Crystal  Symmetry  System  Theory  Remark  Volume per atom [A^3/atom]  experimental value
IrPtSi$_2$  Pmn2$_1$, no. 31  -0.5% strain applied along the [100] axis  r2SCAN meta-GGA  -  14.6  -
CdCuZnTe3  #44  -  DFT (PBE)  -  30.6  -
AlAs$_6$Ga$_2$In$_3$  P3m1, no. 156  -  DFT (PBE)  -  27.1  -
Cd6SSe5  P3m1  -  DFT (PBE)  -  29.2  -
In2Fe2CSe  P4mm  -0.8% biaxial strain in the (001) plane  PET-OMat-S (machine-learned potential)  -  18.3  -
Fe7Ni  P4/mmm  -  EAM (force field)  -  11.5  -
B$_4$Fe$_2$Mo  Immm, no. 71  (100) in-plane biaxial strain of +1.5%  PET-OMat-S (machine-learned potential)  -  8.5  unstrained B4Fe2Mo (Immm): volume 8.47 Å³/atom (diffraction)
fluorite-type NiSi$_2$  -  (001) in-plane biaxial strain of +1%  DFT (PBEsol)  -  13.2  unstrained NiSi2 (Fm-3m): volume 13.17 Å³/atom (diffraction)
SrMn2As2  P-3m1  -0.8% biaxial strain in the (0001) plane  DFT (PBE)  -  22.2  -
Al$_4$CHf$_8$N$_3$  P$\bar{3}$m1, no. 164  (0001) in-plane biaxial strain of +1.5%  DFT (PBEsol)  -  15.9  -
half-Heusler CoMnSb  F$\bar{4}$3m, no. 216  -  r2SCAN meta-GGA  doubtful  16.6  -
C$_4$HfSi$_3$  P3m1, no. 156  under 5 GPa  GFN1-xTB (tight binding)  -  12.2  -
In  Pm$\bar{3}$m, no. 221  -  DFT (PBEsol)  -  27.3  In (I4/mmm): volume 26.14 Å³/atom (diffraction)
LaO$_6$Y$_3$  R3, no. 146  -  CHGNet 0.3.0 (machine-learned potential)  -  15.6  -
WSeTe  P-6m2  -  SevenNet-l3i5+D3(BJ) (machine-learned potential)  -  22.1  -
Ba$_2$O$_6$SnTi  Fm$\bar{3}$m, no. 225  -1% strain applied along the [001] axis  MACE-MPA-0 (machine-learned potential)  -  13.7  -
O$_6$PbSr$_2$Zr  Amm2, no. 38  -  DFT (PBEsol)  -  14.7  -
rutile O$_2$Sn  -  -1% strain applied along the [001] axis  SevenNet-l3i5+D3(BJ) (machine-learned potential)  -  12.4  unstrained O2Sn (P42/mnm): volume 11.92 Å³/atom (diffraction)
Au3Ag4In5  Cm  -1.5% biaxial strain in the (010) plane  r2SCAN meta-GGA  -  20.0  -
O$_4$SiTi  P$\bar{6}$m2, no. 187  -  r2SCAN meta-GGA  -  20.5  -
GaBN2  P3m1  -  MACE-MPA-0 (machine-learned potential)  -  8.6  -
Mo$_2$Ta$_2$W  C2/m, no. 12  (001) in-plane biaxial strain of +0.5%  DFT (PBEsol)  -  16.3  -
FeO$_7$Pb$_2$Si$_2$  P$\bar{4}$2$_1$m, no. 113  -  PBE+U  -  15.2  -
SiGeC14  Imm2  +0.75% biaxial strain in the (100) plane  GFN1-xTB (tight binding)  -  7.2  -